When TaTiN2 in P4/mmm (biaxially strained by +1.6% in the (001) plane) is calculated with CHGNet 0.3.0 (machine-learned potential) (remark: without LO-TO splitting), the ω_max(Γ) is 355 cm⁻¹. We ran r²SCAN on MnMoN2 in P-6m2 and found that its near-Fermi-level density of states (DOS, window half-width ≈ 0.4 eV) is 0.398 states/eV per atom and its maximum local spin moment is 2.586 μ_B. When InGa2AsSb2 in I-4m2 is calculated with PET-MAD-S 1.6 (machine-learned potential), the G_Hill is 27.71 GPa, the modulus of elasticity (Hill average) is 70.14 GPa, the C11 is 91.54 GPa, the C12 is 20.45 GPa, the C13 is 37.23 GPa and the C33 is 76.26 GPa. We ran WC on K4PtPdC4 in P-3m1 and found that its calculated energy gap is 1.2 eV. When Ga5P3AsSb in Cm is calculated with B3LYP, the calculated Eg (direct) is 0.825 eV. We ran PET-OMAD-S (machine-learned potential) on TeSeO6 in P6/mmm (remark: without LO-TO splitting) and found that its ω_max(Γ) is 888 cm⁻¹. We ran GGA-PBE on InGa2AlP4 in Pm (biaxially strained by +1.5% in the (010) plane) and found that its ΔE vs. the undeformed cell is 4.585 meV per atom and its average in-plane normal stress (+ tensile, − compressive) is 2.265 GPa. We ran r2SCAN+D3(BJ) on MgSn5O6 in P4mm (biaxially strained by -0.75% in the (001) plane) (remark: doubtful) and found that its direction-averaged hole mass mh (harmonic mean) is 1.087 mₑ. When V3Ni2Ge in Fd-3m is calculated with GGA-PBE, the heat of formation is -0.1 eV atom⁻¹. We ran GGA-PBE on Ga2AlP3 in I-4m2 (-0.8% biaxial strain in the (001) plane) and found that its perpendicular strain ε⊥ along the (001) normal is 0.709 %. We ran HSE on NaMgSb in P4/nmm and found that its calculated energy gap is 1.6 eV. When Co4Ni4Ge3Si5 in Pm is calculated with MACE-MPA-0 (machine-learned potential), the mean atomic volume is 12 Å3/atom. We ran GGA-PBEsol on an ultrathin sheet of cadmium(II) selenide and found that its E_vac − E_CBM is 4.7 eV. When Ti2Ta2NbIr5 in P4/mmm is calculated with SevenNet-0 (machine-learned potential), the incompressibility is 254 GPa. We ran HSE on Bi2Te2S in R-3m (+0.8% biaxial strain in the (0001) plane) and found that its calculated energy gap is 0.4 eV. Experiment gives unstrained Bi2Te2S (R-3m) a band gap of 0.22 eV (polycrystal, from the Seebeck coefficient against temperature). We ran r2SCAN+D3(BJ)-ATM on AgGaSSe in P3m1 (lattice fixed to that of InGaSSe) and found that its near-Fermi-level density of states (DOS, window half-width ≈ 0.2 eV) is 0.683 states/eV per atom. We ran rSCAN on ScYN2 in P4/mmm (remark: doubtful) and found that its me* is 0.21 mₑ. When NiCu3 in Cmmm (biaxially strained by +2.4% in the (100) plane) is calculated with GGA-PBEsol, the near-Fermi-level density of states (DOS, window half-width ≈ 0.2 eV) is 0.489 states/eV per atom, the mean Fermi speed is 5.124 10⁵ m/s, the ΔE vs. the undeformed cell is 11.06 meV per atom and the average in-plane normal stress (+ tensile, − compressive) is 6.963 GPa. When Ba3V4O9 in C2 is calculated with r²SCAN, the total magnetic moment per atom is 0.5 μB/atom. We ran PET-MAD-S 1.6 (machine-learned potential) on AgCd2AlS4 in Pmn2_1 and found that its G_Hill is 17.72 GPa, its modulus of elasticity (Hill average) is 48.54 GPa, its Poisson's ratio from the Hill-averaged bulk and shear moduli is 0.369, its speed of sound (longitudinal, polycrystalline) is 4.433 km/s, its polycrystalline shear wave velocity is 2.018 km/s and its θD from elastic constants is 237.2 K. We ran BLYP on VTaO2Se2 in Cmmm (remark: doubtful: it includes the strain energy of another functional's geometry) and found that its heat of formation is -1.5 eV atom⁻¹. When SrSnMoO6 in P312 is calculated with GGA-PBEsol, the calculated energy gap is 2.0 eV. When CsCl-type cobalt monosilicide in Pm-3m is calculated with GGA-PBE (remark: doubtful: it includes the strain energy of another functional's geometry), the heat of formation is -0.4 eV atom⁻¹. Experimentally, CoSi (P213) has a formation enthalpy of -100.4 kJ/mol (298 K). We ran PET-OMat-S (machine-learned potential) on CdZn2Te3 in Cm (ordering with Cm symmetry, 44% of pairs unlike) and found that its lowest q = 0 optical phonon frequency ν_opt (minus sign if imaginary) is 32.32 cm⁻¹. When Y3Fe3Bi4 in Fdd2 is calculated with GGA-PBE, the maximum local spin moment is 2.200 μ_B. We ran rev-vdW-DF2 on marcasite-type ruthenium diantimonide in Pnnm (biaxially strained by +2% in the (001) plane) and found that its lowest q = 0 optical phonon frequency ν_opt (minus sign if imaginary) is 85.45 cm⁻¹. We ran GGA-PBE on Ni5AgIn6 in Pmmm (+1.5% shear strain between [100] and [010]) and found that its average nearest-neighbour interatomic distance is 2.645 Å, its minimum first-shell distance around Ni is 2.601 Å and its distance from nickel to the furthest atom in its first coordination sphere is 2.825 Å. We ran HSE on ScTaO4 in I-4m2 (-1.5% uniaxial strain along [100]) and found that its calculated energy gap is 4.2 eV. When NdGa3 in Pm-3m (biaxially strained by -1.6% in the (001) plane) is calculated with GGA-PBEsol, the near-Fermi-level density of states (DOS, window half-width ≈ 0.4 eV) is 1.592 states/eV per atom, the ΔE vs. the undeformed cell is 4.878 meV per atom and the average in-plane normal stress (+ tensile, − compressive) is -2.704 GPa. We ran revPBE on PdPtS2 in P-3m1 and found that its heat of formation is 0.0 eV atom⁻¹. We ran PBE0@PBE on 3C-carborundum (biaxially strained by +1.5% in the (111) plane) and found that its calculated Eg (direct) is 6.240 eV. Measurements on unstrained SiC (cubic, F-43m) find a smallest direct gap of 6.0 eV (300 K). We ran PET-OMAD-S+D3(BJ) (machine-learned potential) on Al2TeSe in R3m and found that its heat of formation is -0.4 eV atom⁻¹.